DFT results

W3NbSi8 (P4/mmm); GGA-PBEsol; formation enthalpy: -0.48 eV per atom
Pt2RhAl (P4/mmm); PET-OMat-S (machine-learned potential); lowest optical phonon frequency at Γ (imaginary shown as negative): 93.48 cm-1
BaAg2SnS2Se2 (C2); r²SCAN (remark: without LO-TO splitting); top zone-centre optical mode: 338 cm-1
RbRhO2 (R-3m); HSE; theoretical bandgap: 3.16 eV
AgZr3 (I4/mmm), on the lattice of MgZr3; HSE; lowest optical phonon frequency at Γ (imaginary shown as negative): 69.00 cm-1
Pb2GeSiS8 (C2/m); r²SCAN; volume per atom: 22.1 Å3/atom
InGaSeTe (P3m1), -0.5% biaxial strain in the (0001) plane; DFT-LDA; ΔE vs. the undeformed cell: 0.470 meV/atom; ⟨σ∥⟩ (tension positive): -0.399 GPa
BaIr2As2 (I4/mmm); SCAN+rVV10; volume per atom: 20.8 Å3/atom
ordered CsTa0.5Nb0.5O3 (Imm2); MACE-MPA-0 (machine-learned potential); volume per atom: 20.2 Å3/atom
Ag2CdPbS4 (I-42m); PET-MAD-S 1.6+D3(BJ) (machine-learned potential); lowest optical phonon frequency at Γ (imaginary shown as negative): 30.72 cm-1
RuNi3 (I4/mmm); PET-OMat-S (machine-learned potential); formation enthalpy: 0.10 eV per atom
CoCrN2 (P63mc), lattice fixed to that of CoMoN2; PET-OMat-S (machine-learned potential) (remark: without LO-TO splitting); top zone-centre optical mode: 618 cm-1
B1 zirconium(III) nitride, -2.4% biaxial strain parallel to (111), zero out-of-plane strain; r²SCAN; lowest optical phonon frequency at Γ (imaginary shown as negative): 530.1 cm-1
elemental silicon (Si) (Ia-3), ε_[001] = +3%, uniaxial; MACE-MPA-0 (machine-learned potential) (remark: without LO-TO splitting); top zone-centre optical mode: 320 cm-1; vs experimental value: unstrained Si (diamond cubic, Fd-3m): highest zone-centre phonon 520 cm⁻¹ (single crystal, micro-Raman)
HfSiC2 (R3m); SevenNet-0 (machine-learned potential) (remark: without LO-TO splitting); top zone-centre optical mode: 775 cm-1
BaPdCdGa (R3m), +2% strain along [0001], no Poisson relaxation; HSE (remark: without LO-TO splitting); top zone-centre optical mode: 158 cm-1